First-principles data

## Ca<sub>2</sub>CdBi<sub>2</sub> in Cmc2<sub>1</sub>, (100) facet, 7.1 Å thick film
r2SCAN results
theoretical smallest direct gap: 0.495 eV

## Cs<sub>3</sub>Bi<sub>2</sub>Cl<sub>9</sub> in P321
HSE06 results
theoretical smallest direct gap: 3.896 eV
lab value: Cs3Bi2Cl9 (Pnma): smallest direct gap 4.42 eV (295 K, continuum onset)